Simulation summary

With r2SCAN, we obtain for Te at the Br position (1-fold site) in orthorhombic MgInBr3 (#62) (4.17% Te-doped) a lattice parameter a of 9.707 Å, a b-axis length of 3.915 Å, a c lattice constant of 15.56 Å, an average distance from the impurity site to its closest neighbour of 2.910 Å and a relative change in volume per atom of 0.778 %.
Calculations on rhombohedral BaIrGa2 (#166) with r2SCAN yield a lattice parameter a of 4.301 Å, a c lattice constant of 17.76 Å, a mass per unit volume of 8.211 g/cm³, an average nearest-neighbor distance of 2.772 Å and a shortest interatomic distance d_min of 2.548 Å.
With r2SCAN, we obtain for tetragonal Ca3Mg2Al (#123) a lattice parameter a of 3.905 Å, a c lattice constant of 11.49 Å, a mass per unit volume of 1.855 g/cm³, an average nearest-neighbor distance of 3.336 Å and a shortest interatomic distance d_min of 3.267 Å.
Calculations on Al at the Co position in Heusler FeCo2Ge (#225) (site fraction 1/16) with r2SCAN yield a lattice parameter a of 5.737 Å, an average nearest-neighbor distance at the 8-coordinate dopant site of 2.551 Å and a relative change in volume per atom of 1.776 %.
Calculations on tetragonal RhPt3Zn4 (#123) with r2SCAN yield a lattice parameter a of 4.277 Å and a c lattice constant of 6.057 Å.
Calculations on Te substituting for Se (site 1 of 3) in MgZr4Se8 (C2/m) (1 in 16) with r2SCAN yield a lattice parameter a of 13.12 Å, a b-axis length of 7.570 Å, a c lattice constant of 9.306 Å, an average nearest-neighbor distance at the 4-coordinate dopant site of 2.915 Å and a relative change in volume per atom of 1.578 %.
With PBEsol, we obtain for Ge at the Ga position (14-fold site) in tetragonal MgRu4FeGa2 (#123) (site fraction 1/8) (remark: not the ground state) a lattice parameter a of 4.201 Å, a c lattice constant of 6.042 Å, an average nearest-neighbor distance at the 14-coordinate dopant site of 2.780 Å and a relative change in volume per atom of -0.122 %.
With r2SCAN, we obtain for As at the P position (next to 3 B and 1 Ga) in trigonal GaB2P2Sb (#156) (site fraction 1/8) a lattice parameter a of 3.616 Å, a c lattice constant of 8.926 Å, an average nearest-neighbor distance at the 4-coordinate dopant site of 2.287 Å and a relative change in volume per atom of 1.094 %.
Calculations on monoclinic Cu3In (#12) with r2SCAN yield a lattice parameter a of 5.419 Å, a b-axis length of 5.417 Å and a c lattice constant of 8.000 Å.
With r2SCAN, we obtain for rhombohedral BaPt3 (#166) a lattice parameter a of 4.575 Å, a c lattice constant of 16.30 Å, a mass per unit volume of 12.18 g/cm³, an average nearest-neighbor distance of 2.733 Å and a shortest interatomic distance d_min of 2.654 Å.
Calculations on Mn substituting for Ti (next to 1 C and 5 O) in Ti4CO5 (P-1) (1 in 12) with r2SCAN yield a lattice parameter a of 2.999 Å, a b-axis length of 5.918 Å, a c lattice constant of 6.499 Å, an average nearest-neighbor distance at the 6-coordinate dopant site of 2.190 Å and a relative change in volume per atom of -0.623 %.
With r2SCAN, we obtain for In at the Ga position in rhombohedral Sc4RhPd2Ga (#166) (site fraction 1/4) a lattice parameter a of 4.671 Å, a c lattice constant of 22.90 Å, an average nearest-neighbor distance at the 14-coordinate dopant site of 3.087 Å and a relative change in volume per atom of 1.208 %.
With r2SCAN, we obtain for rhombohedral Ti2CAs (#166) a lattice parameter a of 3.239 Å, a c lattice constant of 17.69 Å, a mass per unit volume of 5.661 g/cm³, an average nearest-neighbor distance of 2.291 Å and a shortest interatomic distance d_min of 2.184 Å.
Calculations on rhombohedral Au2Cu3 (#166) with r2SCAN yield a lattice parameter a of 4.886 Å and a c lattice constant of 10.79 Å.
With r2SCAN, we obtain for F substituting for O in CuO (P42/mmc) (5% F) a lattice parameter a of 2.901 Å, a c lattice constant of 5.146 Å, an average nearest-neighbor distance at the 4-coordinate dopant site of 2.062 Å and a relative change in volume per atom of 0.879 %.
Calculations on tetragonal LaRhSn3 (#107) with r2SCAN yield a lattice parameter a of 4.784 Å, a c lattice constant of 10.96 Å, a mass per unit volume of 7.916 g/cm³, an average nearest-neighbor distance of 2.744 Å and a shortest interatomic distance d_min of 2.533 Å.
With r2SCAN, we obtain for Pd at the Au position in orthorhombic Sr4AuZn3 (#25) (site fraction 1/4) a lattice parameter a of 4.556 Å, a b-axis length of 4.591 Å, a c lattice constant of 11.75 Å, an average nearest-neighbor distance at the 2-coordinate dopant site of 2.581 Å and a relative change in volume per atom of -0.436 %.
Calculations on rhombohedral Ga6AlN3P4 (#160) with r2SCAN yield a lattice parameter a of 3.578 Å and a c lattice constant of 61.54 Å.
With r2SCAN+rVV10, we obtain for Mo at the Ge position in rhombohedral GeSb2Te4 (GST124) (#160) (site fraction 1/4) a lattice parameter a of 4.221 Å, a c lattice constant of 42.49 Å, an average nearest-neighbor distance at the 3-coordinate dopant site of 2.825 Å and a relative change in volume per atom of -0.967 %.
With r2SCAN, we obtain for Ge at the As position (site 3 of 4) in monoclinic CoPdAs6 (#12) (site fraction 1/24) a lattice parameter a of 11.83 Å, a b-axis length of 8.419 Å, a c lattice constant of 8.443 Å, an average nearest-neighbor distance at the 4-coordinate dopant site of 2.480 Å and a relative change in volume per atom of -0.298 %.
Calculations on SrCa2LaIr (P4/mmm) with r2SCAN yield a lattice parameter a of 5.795 Å and a c lattice constant of 5.521 Å.
With PBEsol, we obtain for Ga substituting for In (6-fold site) in In7Sn3 (P63mc) (1 in 28) a lattice parameter a of 10.21 Å, a c lattice constant of 5.863 Å, an average nearest-neighbor distance at the 6-coordinate dopant site of 2.828 Å and a relative change in volume per atom of -0.965 %.
Calculations on Fe at the Pd position in A15 V3Pd (site fraction 1/8) with r2SCAN yield a lattice parameter a of 4.761 Å, an average nearest-neighbor distance at the 12-coordinate dopant site of 2.591 Å and a relative change in volume per atom of -1.247 %.
Calculations on Te substituting for S (next to 3 Cu and 1 Si) in Cu2SiS3 (Cmc21) (1 in 18) with HSE06 yield a lattice parameter a of 11.12 Å, a b-axis length of 6.470 Å, a c lattice constant of 6.096 Å, an average nearest-neighbor distance at the 4-coordinate dopant site of 2.509 Å and a relative change in volume per atom of 2.313 %.
With PBEsol, we obtain for Cl substituting for O (site 1 of 2) in Sr2AlNbO6 (I4/m) (1 in 24) a lattice parameter a of 5.477 Å, a c lattice constant of 8.054 Å, an average nearest-neighbor distance at the 2-coordinate dopant site of 2.322 Å and a relative change in volume per atom of 3.261 %.
With r2SCAN, we obtain for Y at the Ca position in monoclinic CaTiF6 (calcium hexafluorotitanate) (#12) (site fraction 1/4) a lattice parameter a of 10.09 Å, a b-axis length of 5.833 Å, a c lattice constant of 5.829 Å, an average nearest-neighbor distance at the 6-coordinate dopant site of 2.175 Å and a relative change in volume per atom of 0.256 %.
With HSE06, we obtain for CaGeO3 wollastonite (P-1) a lattice parameter a of 7.319 Å, a b-axis length of 7.559 Å and a c lattice constant of 8.166 Å. In experiments on it, a = 7.292 Å (crystal structure refinement, on the paper's own axes).
With HSE06, we obtain for trigonal BeZn2Se2Te (#156) a lattice parameter a of 4.016 Å, a c lattice constant of 9.822 Å, a mass per unit volume of 5.147 g/cm³, an average nearest-neighbor distance of 2.381 Å and a shortest interatomic distance d_min of 2.219 Å.
With r2SCAN+rVV10, we obtain for N at the O position in tetragonal ReOCl4 (#79) (site fraction 1/5) a lattice parameter a of 8.366 Å, a c lattice constant of 3.942 Å, an average distance from the impurity site to its closest neighbour of 1.665 Å and a relative change in volume per atom of -0.508 %.
Calculations on substitutional Lu in gray tin (tin) (6.25% Lu-doped) with r2SCAN yield a lattice parameter a of 6.626 Å, an average nearest-neighbor distance at the 4-coordinate dopant site of 2.925 Å and a relative change in volume per atom of 2.727 %.
Calculations on Se substituting for I in SbSI (C2/m) (1 in 12) with r2SCAN+D3(BJ) yield a lattice parameter a of 12.75 Å, a b-axis length of 4.034 Å, a c lattice constant of 8.902 Å, an average nearest-neighbor distance at the 2-coordinate dopant site of 2.650 Å and a relative change in volume per atom of -0.792 %.
Calculations on tetragonal MgLa2Y (#99) with r2SCAN yield a lattice parameter a of 3.779 Å, a c lattice constant of 9.191 Å, a mass per unit volume of 4.947 g/cm³, an average nearest-neighbor distance of 3.426 Å and a shortest interatomic distance d_min of 3.292 Å.